First-principles data

## Sr2PtH4 (I4/mmm)
B3PW91 results
calculated direct band gap: 2.332 eV

## Na2Al2S3Se (C2)
HSE06 hybrid DFT results
calculated direct band gap: 4.453 eV

## InGa3Al2As6 (Pmm2), keeping the InGa3Al2P6 lattice
HSE12 results
calculated direct band gap: 1.894 eV

## SrScS2Cl (C2/m)
HSE06 hybrid DFT results
calculated direct band gap: 3.358 eV

## Ba2PdSe (R-3m)
B1WC results
calculated direct band gap: 1.437 eV

## KBe2BO3F2 (R32), -2.25% biaxial strain in the (10-10) plane, other dimensions held
DFT (PBEsol) results
calculated direct band gap: 6.274 eV
measured: unstrained KBe2BO3F2 (R32): optical gap = 8.45 eV (UV absorption edge)

## SrMgAsO4F (C2/c)
DFT (PBEsol) results
calculated direct band gap: 4.125 eV

## Hg2Cd2Se3Te (P-4m2)
HSE06 hybrid DFT results
calculated direct band gap: 0.422 eV

## In2ZrF6 (C2/m), -1% uniaxial strain parallel to [100]
HSE06 hybrid DFT results
calculated direct band gap: 3.876 eV

## InGa2P3 (Cmc21), +2.4% (100) biaxial strain
DSH results
calculated direct band gap: 1.840 eV

## In3GaSbAs3 (Amm2)
HSE12 results
calculated direct band gap: 0.686 eV

## Cu2CdSnTe4 (I-42m), +0.75% uniaxial strain along [100]
r2SCAN+rVV10 results
calculated direct band gap: 0.171 eV